With HSE06, we obtain for InGa3P3Sb [Pm, monoclinic] (remark: without LO-TO splitting) a highest Γ-point phonon frequency of 350 cm-1.

As measured, unstrained ZnTe (zinc blende, F-43m) has a highest zone-centre phonon of 177 cm⁻¹ (single crystal, 300 K, off-resonance Raman). With PBEsol+D3(BJ), we obtain for wurtzite ZnTe (+2% biaxial strain in the (11-20) plane) (remark: without LO-TO splitting) a highest Γ-point phonon frequency of 196 cm-1.